{"compound": "Si4C3Ge", "space_group": "No. 25", "system": "neutral germanium vacancy defect, 32-atom simulation cell", "method": "LDA", "density of states within about 0.4 eV of the Fermi level [states/eV per atom]": 0.082}
{"compound": "Au", "space_group": "Fm-3m", "method": "MACE-MPA-0 (machine-learned potential)", "volume [Å³/atom]": 18.1, "experiment": "volume 16.96 Å³/atom (diffraction)"}
{"compound": "MgHg2Zn3O6", "space_group": "C2", "system": "(100) surface, 15.2 Å film", "method": "PBE", "remark": "doubtful: it includes the strain energy of another functional's geometry", "surface energy [J/m2]": 0.60}
{"compound": "TaMoSe3Te", "space_group": "No. 156", "system": "phosphorus at the tellurium position, 1 in every 4 substituted", "method": "rev-vdW-DF2", "lattice constant a [Å]": 3.405, "lattice constant c [Å]": 13.22, "mean distance from the doped site to its 3 nearest neighbours [Å]": 2.444, "change in volume per atom [%]": -1.578}
{"compound": "Ni3Al5 intermetallic", "space_group": "No. 123", "method": "EAM (force field)", "remark": "doubtful: it relaxed to a cell whose proportions differ from the given one's by over 8%", "bulk modulus [GPa]": 91}
{"compound": "In4Ga2Al2Sb3As5", "space_group": "No. 6", "method": "LDA", "formation energy [eV/atom]": -0.17}
{"compound": "Hf3S5Se", "system": "sheet", "method": "LDA", "electron affinity [eV]": 5.38}
{"compound": "Hf3CN2", "space_group": "P-3m1", "method": "PET-OMat-S (machine-learned potential)", "volume [Å³/atom]": 12.0}
{"compound": "GaAl4As5 (gallium aluminum arsenide)", "space_group": "No. 160", "system": "(11-20) face, film thickness 8.1 Å", "method": "LDA", "electron affinity [eV]": 4.22}
{"compound": "HfTaNbC3 (hafnium tantalum niobium carbide)", "space_group": "No. 107", "method": "PBE", "bulk modulus [GPa]": 288}
{"compound": "HfPt2S6 (hafnium platinum sulfide)", "system": "two-dimensional crystal", "method": "LDA", "electron affinity [eV]": 4.82}
{"compound": "Ba3AlAs3 (barium aluminum arsenide)", "space_group": "No. 64", "system": "neutral lithium interstitial defect, 28-atom simulation cell", "method": "PBE", "largest shift of a host atom [Å]": 0.257}